- Hf2N2O (space group I4/mmm): r²SCAN mean electronic dielectric constant ε∞ 4.939, orientationally averaged refractive index in the long-wavelength limit 2.222, Δn (ne − no) -0.371
- Li₃Zn (space group Pm3̄m): HSE heat of formation -0.07 eV per atom
- CaGe₄Mn₄Sr (space group Cmmm): r²SCAN heat of formation -0.45 eV per atom
- CdCsF₆Y (space group P312): BEEF-vdW lowest optical-branch frequency at the BZ center (negative for an imaginary mode) 55.55 cm⁻¹
- AsIn₂P (space group I4̄2d): GGA-PBEsol lowest optical-branch frequency at the BZ center (negative for an imaginary mode) 54.60 cm⁻¹, isotropic average of the lattice thermal conductivity tensor at room temperature 34.12 W/mK, phonon thermal conductivity perpendicular to the c-axis at room temperature 33.64 W/mK, lattice contribution to the c-axis thermal conductivity at room temperature 35.08 W/mK, isotropic average of the lattice thermal conductivity tensor at room temperature in the absence of isotopic disorder 34.23 W/mK
- Cl₂O₂ScV (space group Pmm2): HSE12 magnetic moment per atom 0.33 μ_B/atom
- As₂CrZr (space group P3̄m1): r²SCAN magnetic moment per atom 0.00 μ_B/atom
- C₃Ca₄Ir₂NPt₂ (space group Fmmm): r²SCAN density ρ 7.844 g/cc, average nearest-neighbor distance 2.118 Å, a 7.553 Å, cell length b 7.588 Å, c-axis lattice parameter 14.55 Å, average nearest-neighbor distance at the 4-coordinate Ca site 2.625 Å
- Li2GaScO4 (space group I-4): HSEsol bulk elastic modulus 88 GPa
- BiO₂ (space group C2/c), -1.6% [100] uniaxial strain: vdW-DF3-opt2 atomic volume 14.2 Å³/atom; vs experiment: unstrained BiO2 (C2/c): volume = 13.98 Å³/atom (diffraction)
- NaAlS2 (space group R-3m): PET-OMAD-S (machine-learned potential) bulk elastic modulus 60 GPa
- Cu₂I₄Zn (space group P4̄2m): OFR2 atomic volume 29.7 Å³/atom